Computed values

| Compound | Symmetry | Case | observed | Method | Remark | Result |
|---|---|---|---|---|---|---|
| ZrCo3Si7 | R-3c | - | - | DFT (PBE) | - | highest spin moment of any atom 0.000 Bohr magnetons |
| AlRu | R-3m | - | AlRu (Pm-3m): volume = 13.39 Å³/atom (diffraction) | DFT (LDA) | - | average volume per atom 13.5 Å^3/atom |
| Sn2SiGeO8 | Immm | -2.25% biaxial strain in the (001) plane | - | rigid-ion Morse (force field) | - | average volume per atom 10.0 Å^3/atom |
| AgScSTe | Pmm2 | - | - | WC | doubtful: the gap is so narrow that the bands may be crossed or inverted | calculated bandgap 0.07 eV |
| SnBrI | - | ultrathin sheet, on the lattice of PbBrI | - | PBE+D3(BJ) | doubtful | electron affinity (EA) 3.94 eV |
| AlGaFe4B4 | Cmmm | - | - | MACE-MPA-0 (machine-learned potential) | - | incompressibility 199 GPa |
| Ti2SrB2O7 | R32 | - | - | DFT (PBE) | - | net magnetization 0.17 Bohr magnetons per atom |
| In4SSe5 | - | sheet | - | DFT (PBEsol) | doubtful | effective mass of electrons 0.25 m_0 |
| V2ScN2Br | P-6m2 | - | - | AM05 | - | average volume per atom 12.7 Å^3/atom |
| SnO | - | ultrathin sheet, -0.5% uniaxial strain along a shortest lattice vector | - | DFT (r2SCAN) | - | energy difference ΔE with respect to the unstrained lattice -0.022 meV per atom; uniaxial stress (tension positive) 0.004 N/m |
| Al2NiRu | P4/mmm | -3% biaxial strain in the (001) plane | - | DFT (PBE) | - | density of states within about 0.2 eV of the Fermi energy 0.353 states/eV per atom; mean magnitude of the group velocity on the Fermi surface 5.403 10⁵ m/s; energy difference ΔE with respect to the unstrained lattice 24.10 meV per atom; mean in-plane stress σ∥ (positive = tensile) -10.21 GPa |
| Mn2Co2OF6 | Fd-3m | - | - | PBE+U | - | highest spin moment of any atom 4.690 Bohr magnetons |
| Bi2Se2Te | - | ultrathin sheet, -0.75% biaxial strain in its plane | - | PBEsol+D3(BJ) | - | energy difference ΔE with respect to the unstrained lattice 1.089 meV per atom; mean normal membrane stress (tension positive) -0.639 N/m |
| Cd2Ca | I4/mmm | - | - | DFT (PBEsol) | - | density of states within about 0.2 eV of the Fermi energy 0.421 states/eV per atom; mean magnitude of the group velocity on the Fermi surface 7.896 10⁵ m/s |
| Nb2VHfN4 | Pmm2 | - | - | DFT (r2SCAN) | - | ΔHf -1.42 eV/atom |
| high quartz (SiO2) | - | +3% uniaxial strain along [1-100] | SiO2 (amorphous): electron mass = 0.5 m_e (film, tunnelling effective mass, thermally grown thin oxide, Fowler-Nordheim tunnelling) | DFT (r2SCAN) | - | effective mass of electrons 0.52 m_0 |
| CdHgCs4Te2 | R-3m | -1% biaxial strain in the (0001) plane | - | PET-OMAD-S (machine-learned potential) | - | energy difference ΔE with respect to the unstrained lattice 0.917 meV per atom; mean in-plane stress σ∥ (positive = tensile) -0.353 GPa |
| YLaMgO4 | I4mm | - | - | DFT (PBE) | - | unit-cell parameter a 3.867 Å; cell length c 12.20 Å; mass density 5.753 g/cm³; nearest-neighbor distance averaged over all atoms 2.080 Å |
| InTlTe5 | I-4 | I-4 order with 33% unlike pairs | - | PW91 | doubtful: it includes the strain energy of another functional's geometry | ΔHf -0.11 eV/atom |
| HfWS3Se | P3m1 | - | - | rev-vdW-DF2 | - | ΔHf -1.05 eV/atom |
| zinc-blende GaAs | F-43m | +1% biaxial strain in the (110) plane | unstrained GaAs (F-43m): hole mass = 0.47 m_e (averaged mass) | PW91 | doubtful: the gap is so narrow that the bands may be inverted | directional harmonic mean hole mass ⟨1/mh*⟩⁻¹ 0.047 m_0 |
| CsRbPtI6 | F-43m | -2.4% biaxial strain in the (111) plane | - | AM05 | doubtful: the gap is so narrow that the bands may be inverted | effective mass of electrons 0.34 m_0 |
| ordered Hf0.5Zr0.5C | R-3m | +3% shear strain between [1-100] and [0001] | - | DFT (PBE) | - | nearest-neighbor distance averaged over all atoms 2.301 Å; shortest C–neighbor distance in the first coordination shell 2.296 Å; largest C–ligand distance in the first coordination shell 2.368 Å |
| Au2Sr | P6/mmm | -1.5% biaxial strain in the (0001) plane, other dimensions held | - | DFT (r2SCAN) | - | calculated bandgap 0.00 eV |